DFT results

In4Al4As7Sb (Pm), (001) biaxial strain, ε = +0.5%; HSE06@PBE; calculated bandgap energy: 0.89 eV
HfZr2Nb2O10 (R-3m), (0001) biaxial strain, ε = -1%; DFT (PBE); calculated bandgap energy: 0.00 eV
ilmenite-type lithium tantalate, +3.6% shear deformation between [11-20] and [0001]; HSE06@PBE; calculated bandgap energy: 6.26 eV; vs experimental value: unstrained LiTaO3 (R3c): band gap 4.7 eV
half-Heusler MgAuSn, pressurized to 6 GPa; DFT (PBE); calculated bandgap energy: 0.00 eV
HfSnS4 (Imma), (010) biaxial strain, ε = -2.25%; DFT (PBE) (remark: doubtful: the gap is so narrow that the bands may be crossed or inverted); calculated bandgap energy: 0.08 eV
beta-PbO2 (P42/mnm), -3% uniaxial strain along [001]; r2SCAN meta-GGA; calculated bandgap energy: 0.00 eV; vs experimental value: unstrained PbO2 (β, P42/mnm): optical gap 1.7 eV
MgSnSiO5 (Amm2); DFT (PBE); calculated bandgap energy: 2.17 eV
MgZn5Te6 (R3); r2SCAN meta-GGA; calculated bandgap energy: 1.92 eV
GeSi5N8 (Pm); vdW-DF2; calculated bandgap energy: 3.98 eV
Cs2Nb2I3Br3 (Amm2), -0.5% biaxial strain in the (001) plane; HSE06@PBE; calculated bandgap energy: 1.44 eV
rhombohedral SbI3 (R-3); HSE06@PBE; calculated bandgap energy: 2.57 eV; vs experimental value: band gap 2.1 eV (single crystal, 295 K, optical absorption)
titanium phosphide (Fm-3m), relaxed from the rocksalt structure; AM05; calculated bandgap energy: 0.00 eV
mercury(I) oxide (Pn-3m), fixed Ag2O cell; WC; calculated bandgap energy: 0.00 eV
Pb2ZrSnO6 (P4/mmm); HSE06@PBE; calculated bandgap energy: 3.57 eV
Zn2Sn2GeO8 (C2/m), fixed Cd2Sn2GeO8 cell; r2SCAN meta-GGA; calculated bandgap energy: 1.27 eV
InAlO3 (R-3c); GW (G0W0@PBE); calculated bandgap energy: 3.65 eV